DFT results

Q: What does DFT (r2SCAN) give for Ca incorporated on the Y sublattice in YScCu2O2Se2 (space group No. 99) (1-in-4 replacement)?
A: The lattice constant a is 3.794 Å, the lattice constant c is 8.790 Å, the mean distance from the doped site to its 4 nearest neighbours is 2.305 Å and the change in volume per atom is 1.476 %.

Q: What does DFT (PBEsol) give for Pd substituting for Ni in Fe3NiN (space group Pm-3m) (1 in 8)?
A: The lattice constant a is 3.700 Å, the mean distance from the doped site to its 12 nearest neighbours is 2.707 Å and the change in volume per atom is 0.007 %.

Task: estimate the DFT (r2SCAN) result for Ag2ZnSiO4 (space group No. 7).
Answer: lattice constant a 5.474 Å, lattice constant b 5.447 Å and lattice constant c 8.782 Å
Experiment gives Ag2ZnSiO4 (Pc) a = 5.42 Å (powder X-ray diffraction, on the paper's own axes).

Q: What does DFT (r2SCAN) give for Ge incorporated on the As sublattice in CuAsSe (space group No. 62) (1-in-8 replacement)?
A: The lattice constant a is 11.74 Å, the lattice constant b is 3.897 Å, the lattice constant c is 5.600 Å, the mean distance from the doped site to its 4 nearest neighbours is 2.460 Å and the change in volume per atom is -0.293 %.

Task: estimate the DFT (r2SCAN) result for Zn incorporated on the Ga sublattice (site 3 of 3) in HfNi6Ga6 (space group No. 12) (1-in-12 replacement).
Answer: lattice constant a 9.462 Å, lattice constant b 8.457 Å, lattice constant c 4.919 Å, mean distance from the doped site to its 6 nearest neighbours 2.464 Å and change in volume per atom -0.145 %

Task: estimate the DFT (r2SCAN) result for LaInAl (space group No. 157).
Answer: lattice constant a 7.738 Å and lattice constant c 4.568 Å

Q: What does r2SCAN+D3(BJ) give for Te incorporated on the Se sublattice (site 4 of 7) in ordered TaMoS0.5Se3.5 (space group No. 6) (1-in-14 replacement)?
A: The lattice constant a is 5.855 Å, the lattice constant b is 3.381 Å, the lattice constant c is 12.96 Å, the mean distance from the doped site to its 3 nearest neighbours is 2.758 Å and the change in volume per atom is 1.991 %.

Task: estimate the DFT (PBEsol) result for a (110)-oriented slab of ordered Ta1.5Nb0.5Mn (≈9-Å-thick layer, film plane {110} in the underlying cubic frame).
Answer: lattice constant a 4.360 Å, lattice constant b 9.556 Å, mean distance to the nearest neighbour 2.568 Å and height between the outermost atoms 6.770 Å

Q: What does DFT (PBEsol) give for Fe incorporated on the Ga sublattice in ordered In0.6Ga0.4Te (space group No. 12) (1-in-6 replacement)?
A: The lattice constant a is 7.298 Å, the lattice constant b is 4.216 Å, the lattice constant c is 17.64 Å, the mean distance from the doped site to its 6 nearest neighbours is 2.696 Å and the change in volume per atom is -1.490 %.

Task: estimate the r2SCAN+D3(BJ) result for Bi substituting for Nb (site 1 of 2) in Hf2ZrNb2S10 (space group P3m1) (1 in 6).
Answer: lattice constant a 3.596 Å, lattice constant c 29.18 Å, mean distance from the doped site to its 6 nearest neighbours 2.726 Å and change in volume per atom 2.727 %

Task: estimate the hybrid DFT (HSE06) result for ordered Ga0.2Al0.8P0.8As0.2 (space group No. 44).
Answer: lattice constant a 3.896 Å, lattice constant b 19.48 Å, lattice constant c 5.508 Å, density 2.991 g/cm³, mean distance to the nearest neighbour 2.376 Å and shortest distance between two atoms 2.367 Å

Q: What does DFT (r2SCAN) give for K2TeBr4I2 (space group No. 87)?
A: The lattice constant a is 7.627 Å and the lattice constant c is 11.55 Å.

Q: What does DFT (PBEsol) give for VPdAu (space group No. 15)?
A: The lattice constant a is 4.742 Å, the lattice constant b is 8.237 Å, the lattice constant c is 4.748 Å, the density is 13.43 g/cm³, the mean distance to the nearest neighbour is 2.692 Å and the mean distance from Au to its 12 nearest neighbours is 2.749 Å.

Task: estimate the DFT (r2SCAN) result for As incorporated on the Se sublattice in BaAg2GeSe4 (space group No. 23) (1-in-16 replacement).
Answer: lattice constant a 7.050 Å, lattice constant b 7.351 Å, lattice constant c 8.291 Å, mean distance from the doped site to its 3 nearest neighbours 2.521 Å and change in volume per atom -0.986 %

Task: estimate the DFT (r2SCAN) result for Al incorporated on the Ga sublattice in ZrAuGaSn (space group No. 47) (1-in-8 replacement).
Answer: lattice constant a 4.059 Å, lattice constant b 4.269 Å, lattice constant c 4.453 Å, mean distance from the doped site to its 12 nearest neighbours 2.979 Å and change in volume per atom 0.032 %

Task: estimate the DFT (r2SCAN) result for Cd incorporated on the vanadium sublattice in scheelite-type lutetium orthovanadate (space group No. 88) (1-in-4 replacement).
Answer: lattice constant a 5.106 Å, lattice constant c 11.04 Å, mean distance from the doped site to its 4 nearest neighbours 2.132 Å and change in volume per atom 5.990 %

Q: What does DFT (r2SCAN) give for Cd incorporated on the Cu sublattice in La2AuCu2 (space group No. 127) (1-in-12 replacement)?
A: The lattice constant a is 7.564 Å, the lattice constant c is 4.051 Å, the mean distance from the doped site to its nearest neighbour is 2.671 Å and the change in volume per atom is 1.740 %.

Task: estimate the DFT (r2SCAN) result for Pb incorporated on the Tl sublattice (6-fold site) in thallium(I) molybdate (Tl2MoO4) (space group No. 5) (1-in-8 replacement).
Answer: lattice constant a 10.33 Å, lattice constant b 6.500 Å, lattice constant c 8.011 Å, mean distance from the doped site to its 6 nearest neighbours 2.711 Å and change in volume per atom -1.508 %

Q: What does DFT (r2SCAN) give for Al incorporated on the Ni sublattice (site 5 of 5) in Co3Ni5Cu2 (space group No. 156) (x_Al = 20%)?
A: The lattice constant a is 2.520 Å, the lattice constant c is 20.27 Å, the mean distance from the doped site to its 12 nearest neighbours is 2.524 Å and the change in volume per atom is 3.434 %.

Q: What does DFT (r2SCAN) give for Zn substituting for B (next to 4 N) in B5N3P2 (space group Imm2) (1 in 35)?
A: The lattice constant a is 2.835 Å, the lattice constant b is 14.38 Å, the lattice constant c is 4.003 Å, the mean distance from the doped site to its 4 nearest neighbours is 1.949 Å and the change in volume per atom is 1.676 %.

Q: What does hybrid DFT (HSE06) give for stannous oxide (SnO) (space group No. 19)?
A: The lattice constant a is 5.027 Å, the lattice constant b is 5.572 Å, the lattice constant c is 11.50 Å, the density is 5.558 g/cm³, the mean distance to the nearest neighbour is 2.090 Å and the shortest distance between two atoms is 2.086 Å.
In experiments on SnO (P4/nmm), the density is 6.45 g/cm³ (given as specific gravity).

Task: estimate the DFT (PBEsol) result for Nb incorporated on the Ti sublattice in TiTaCo3Cu (space group No. 160) (1-in-4 replacement).
Answer: lattice constant a 4.746 Å, lattice constant c 11.33 Å, mean distance from the doped site to its 16 nearest neighbours 2.798 Å and change in volume per atom 0.500 %

Task: estimate the hybrid DFT (HSE06) result for S substituting for O (site 2 of 4) in VP2O7 (space group P1) (1 in 28).
Answer: lattice constant a 4.378 Å, lattice constant b 15.90 Å, lattice constant c 8.075 Å, mean distance from the doped site to its nearest neighbour 1.940 Å and change in volume per atom 2.400 %

Task: estimate the DFT (r2SCAN) result for C11b Ti2Pd.
Answer: lattice constant a 3.101 Å and lattice constant c 9.937 Å
As measured, Ti2Pd (I4/mmm) has a = 3.09, c = 10.054 Å (X-ray powder diffraction).